Simulation summary

Compound  Symmetry  Case  Functional  Remark  Result  experimental value
TiSnS4  P2/m  at 4 GPa  PBE+D3(BJ)  -  density of states within about 0.2 eV of the Fermi level 0.161 states/eV per atom  -
ZrSe2  -  sheet  GFN1-xTB (tight binding)  -  theoretical band gap 0.68 eV  -
cubic perovskite CaSnO3  Pm-3m  -  HSEsol  -  theoretical band gap 3.46 eV  CaSnO3 (Pnma): optical gap 4.44 eV (at an unstated temperature)
bcc Sb  -  -  SevenNet-l3i5 (machine-learned potential)  -  energy relative to the R-3m structure 263.4 meV/atom  -
In4PO4I  C2/m  +3% uniaxial strain along [100]  r2SCAN  -  longest distance from P to its first shell of neighbours 2.668 Å; mean transverse strain -0.929 %  -
LiTlSn2As4  I-4  at 3 GPa  PBE0@PBE  -  theoretical smallest direct gap 1.190 eV  -
delta-MoN  P63mc  under biaxial strain of +1% in the (0001) plane  BLYP  -  theoretical band gap 0.00 eV  unstrained MoN (hexagonal, ordered, P63mc): band gap 0 eV (a metal, no gap)
IrCo2Al  P4/mmm  -  PBE  -  energy of formation -0.21 eV per atom  -
ordered In0.5Al0.5N  P3m1  [1-100] axis strained uniaxially by +1.5%  PBEsol  -  lowest optical phonon at the zone centre (negative if imaginary) 142.7 cm⁻¹  -
Sn2GeSi  Pmm2  +2% biaxial strain in the (001) plane  LDA  -  energy relative to the unstrained cell 6.089 meV/atom; mean in-plane stress, positive in tension 1.755 GPa  -
Nb6ZnSn  Pm-3  -  PBE  doubtful: the k-mesh, or the interpolation on it, may be too coarse  density of states within about 0.2 eV of the Fermi level 1.530 states/eV per atom  -
SrSnO3  P4/mmm  at the lattice parameters of SrTiO3  PBEsol  without LO-TO splitting  top optical phonon 898 cm⁻¹  -